First-principles data

Q: What does r²SCAN give for cubic Co16 Cu3 Ni1 Ti4 (P-43m, no. 215) (remark: doubtful)?
A: The calculated energy band gap is 0.00 eV.

Task: estimate the r²SCAN result for a rhombohedral La2 Zn2 Zr3(11-20) slab (R3m, no. 160) (5.1 Å thick layer).
Answer: calculated energy band gap 0.00 eV

Q: What does r²SCAN give for trigonal Hg1 S2 Se1 Zn2 (P3m1, no. 156)?
A: The calculated energy band gap is 0.99 eV.

Task: estimate the HSEsol result for a ferroelectric orthorhombic zirconia(1 1 0) slab (10.9 Å thick layer).
Answer: calculated energy band gap 5.14 eV
When bulk ZrO2 (P21/c) is measured, the band gap is 5.3 eV.

Q: What does WC give for tetragonal Cs2 H4 Pd1 (P42/mnm, no. 136)?
A: The calculated energy band gap is 3.20 eV.

Task: estimate the HISS result for a (110) film of Pd1 Sn1 (thickness ≈ 10 Å, Ge substituted for the outermost Sn).
Answer: calculated energy band gap 0.00 eV

Q: What does HSE06 give for a tetragonal Ir8 Mo1(1 0 0) slab (I4/mmm, no. 139) (12.2 Å thick layer)?
A: The calculated energy band gap is 0.00 eV.

Q: What does PBEsol+DMFT give for tetragonal Co1 Ni3 (I4/mmm, no. 139)?
A: The calculated energy band gap is 0.00 eV.

Q: What does HSE06 give for the (001) surface of InGa2AlS6 (C2/c) (9.3 Å film)?
A: The calculated energy band gap is 2.65 eV.

Q: What does HSE06 give for a hexagonal Ca2 Cu3 Zn1(10-10) slab (P63/mmc, no. 194) (9.2 Å thick layer)?
A: The calculated energy band gap is 0.00 eV.

Task: estimate the HISS+SOC result for an orthorhombic Cd1 Hg2 S3(1 0 0) slab (Cmc21, no. 36) (18.6 Å thick layer).
Answer: calculated energy band gap 1.96 eV

Task: estimate the r2SCAN-L result for BaIrGe (P213).
Answer: calculated energy band gap 0.00 eV

Task: estimate the HSE06 result for a sheet of monoclinic Cd1 Cl6 V2 (C2/m, no. 12) (2L) (remark: not the ground state).
Answer: calculated energy band gap 3.46 eV

Task: estimate the PBEsol result for monoclinic C5 Ca4 Fe1 Mn2 (C2/m, no. 12).
Answer: calculated energy band gap 0.00 eV

Q: What does N12-SX give for a beta-polonium(10-10) slab (6.9 Å thick layer)?
A: The calculated energy band gap is 0.00 eV.
Measurements on bulk Po (β, simple rhombohedral, R-3m) find a band gap of 0 eV (metallic, no gap).

Q: What does r2SCANh give for PbSn3SeS3 (Cm)?
A: The calculated energy band gap is 1.01 eV.

Q: What does PBEsol give for a tetragonal Ag3 Al5(1 1 0) slab (P4/mmm, no. 123) (8.1 Å thick layer)?
A: The calculated energy band gap is 0.00 eV.

Q: What does rev-vdW-DF2 give for InGa3BP5 (R3m) (remark: doubtful: the gap is so narrow that the bands may be crossed or inverted)?
A: The calculated energy band gap is 0.12 eV.

Q: What does HSE06 give for a tetragonal Na1 O1 Rb1(1 0 0) slab (P4/nmm, no. 129) (10.1 Å thick layer)?
A: The calculated energy band gap is 1.89 eV.

Task: estimate the HSE06 result for a monoclinic Au5 Ni1(1 0 0) slab (C2/m, no. 12) (17.5 Å thick layer).
Answer: calculated energy band gap 0.00 eV

Task: estimate the r2SCAN+D3(BJ)-ATM result for a double perovskite CaHe2ZrF6(1 1 0) slab (9.0 Å thick layer).
Answer: calculated energy band gap 5.63 eV

Task: estimate the r2SCAN+D3(BJ) result for the (110) surface of Ir2O2F3 (C2/c) (8.7 Å film).
Answer: calculated energy band gap 0.00 eV

Task: estimate the mBEEF result for an orthorhombic C1 Ge1 Y3(1 0 0) slab (Cmcm, no. 63) (3.7 Å thick layer).
Answer: calculated energy band gap 0.00 eV

Task: estimate the HSE06 result for tetragonal tantalum phosphide (I41md, no. 109).
Answer: calculated energy band gap 0.00 eV
Experiment gives TaP (I41md) a band gap of 0 eV (metallic, no gap).

Q: What does TPSS give for tetragonal Ca1 Ge3 Mg4 (P4/mmm, no. 123)?
A: The calculated energy band gap is 0.00 eV.

Task: estimate the HISS+SOC result for the (0001) surface of SrAg2S2 (P-3m1) (20.7 Å film).
Answer: calculated energy band gap 2.20 eV

Task: estimate the HSE06 result for the (010) surface of Tl2Cu2ZrS4 (C2/m) (5.6 Å film).
Answer: calculated energy band gap 2.11 eV

Task: estimate the HSE06 result for a rhombohedral Cd1 Mg2 Te4 Zn1(11-20) slab (R3m, no. 160) (6.7 Å thick layer).
Answer: calculated energy band gap 2.76 eV

Q: What does r²SCAN give for monoclinic Pt3 Ru5 (C2/m, no. 12)?
A: The calculated energy band gap is 0.00 eV.

Q: What does HSE12 give for a tetragonal Al1 In2 N3(1 0 0) slab (I-4m2, no. 119) (10.1 Å thick layer)?
A: The calculated energy band gap is 1.97 eV.

Q: What does PBEsol+DMFT give for tetragonal In1 Ti3 (I4/mmm, no. 139)?
A: The calculated energy band gap is 0.00 eV.

Task: estimate the r²SCAN result for a trigonal C4 Si1 Ta2 Ti1(11-20) slab (P3m1, no. 156) (6.5 Å thick layer).
Answer: calculated energy band gap 0.00 eV